Within PBEsol, Mn substituting for Nb in ZrNbC2 (R-3m) (1 in 7) is found to have a unit-cell parameter a of 3.200 Å, a lattice parameter c of 15.70 Å, a ⟨d_NN⟩ (dopant site, 6-fold coordination) of 2.189 Å and a relative change in volume per atom of -1.232 %.

Ba substituting for K (site 2 of 3) in K3SbO4 (P2/c) (1 in 12) was studied in PBEsol, where its unit-cell parameter a equals 6.579 Å, its b equals 7.406 Å, its lattice parameter c equals 5.794 Å, its ⟨d_NN⟩ (dopant site, 6-fold coordination) equals 2.672 Å and its relative change in volume per atom equals 3.344 %.

Within r²SCAN, Sn substituting for As in In4AsP3 (P-43m) (1 in 4) is found to have a unit-cell parameter a of 5.983 Å, a ⟨d_NN⟩ (dopant site, 4-fold coordination) of 2.727 Å and a relative change in volume per atom of 1.463 %.

O substituting for N (site 2 of 4) in alpha-Si3N4 (P31c) (1 in 16) was studied in LDA, where its unit-cell parameter a equals 7.784 Å, its lattice parameter c equals 5.582 Å, its ⟨d_NN⟩ (dopant site, 3-fold coordination) equals 1.804 Å and its relative change in volume per atom equals 1.263 %.

monoclinic MnPtS4 (P2/m) was studied in rev-vdW-DF2, where its unit-cell parameter a equals 5.111 Å, its b equals 3.471 Å, its lattice parameter c equals 6.013 Å, its mass per unit volume equals 5.887 g/cm³, its average nearest-neighbor distance ⟨d_NN⟩ equals 2.349 Å and its angle β between the conventional lattice vectors a and c equals 90.03 deg.

Ni on the Pt site (next to 2 Pd and 10 Pt) in monoclinic Pt4Pd (C2/m) (+0.5% (001) biaxial strain ({311} of the parent cubic lattice), 3.57% Ni-doped) was studied in PBEsol, where its unit-cell parameter a equals 9.216 Å, its b equals 2.777 Å, its lattice parameter c equals 6.736 Å, its ⟨d_NN⟩ (dopant site, 12-fold coordination) equals 2.726 Å and its relative change in volume per atom equals -0.531 %.

Within PBEsol, monoclinic IrCoGeSi (P21) is found to have a unit-cell parameter a of 4.592 Å, a b of 4.705 Å and a lattice parameter c of 4.700 Å.

P on the Se site (next to 2 Pt and 1 V) in monoclinic VPtSe2Te2 (Pm) (1 out of 8) was studied in PBE+D3(BJ), where its unit-cell parameter a equals 5.775 Å, its b equals 3.721 Å, its lattice parameter c equals 6.097 Å, its ⟨d_NN⟩ (dopant site, 3-fold coordination) equals 2.440 Å and its relative change in volume per atom equals -0.517 %.

Within PBE, orthorhombic Hf2ZrMoO8 (Amm2) is found to have a unit-cell parameter a of 3.570 Å, a b of 7.165 Å and a lattice parameter c of 10.28 Å.

orthorhombic Sb2Se3 (Pnma) was studied in PBE+D3(BJ), where its unit-cell parameter a equals 11.68 Å, its b equals 3.988 Å and its lattice parameter c equals 11.32 Å. In the lab, Sb2Se3 (Pnma) shows a = 11.775, b = 3.975, c = 11.626 Å (orthorhombic, 300 K, Pnma setting, powder XRD, on the paper's own axes).

Within PBE, hexagonal Sm (P63/mmc) is found to have a unit-cell parameter a of 3.815 Å, a lattice parameter c of 6.124 Å, a mass per unit volume of 6.471 g/cm³, an average nearest-neighbor distance ⟨d_NN⟩ of 3.772 Å and a minimum interatomic distance of 3.772 Å. Experiment gives it a = 3.663, c = 5.845 Å (β, hcp, above 734 C) and a density of 7.353 g/cm³ (β, hcp, 723 K, phase stabilised by impurities).

Within PBEsol, tetragonal Ti2Ru3RhAl2 (P4/mmm) is found to have a unit-cell parameter a of 3.035 Å and a lattice parameter c of 11.99 Å.

Within PBE, rhombohedral ordered Sn0.2Si0.8C (R3m) is found to have a unit-cell parameter a of 3.194 Å and a lattice parameter c of 39.43 Å.

Within PBEsol, rhombohedral ordered PbSe0.5Te0.5 (R-3m) is found to have a unit-cell parameter a of 4.438 Å and a lattice parameter c of 21.68 Å.

rhombohedral ordered In0.5Ga0.5N (R3m) was studied in PBE, where its unit-cell parameter a equals 3.389 Å and its lattice parameter c equals 16.71 Å.

CuBiOTe (P4/nmm) was studied in PBEsol, where its unit-cell parameter a equals 3.997 Å, its lattice parameter c equals 9.524 Å, its mass per unit volume equals 9.082 g/cm³, its average nearest-neighbor distance ⟨d_NN⟩ equals 2.484 Å and its minimum interatomic distance equals 2.343 Å. Experimentally, it has a = 4.041, c = 9.524 Å.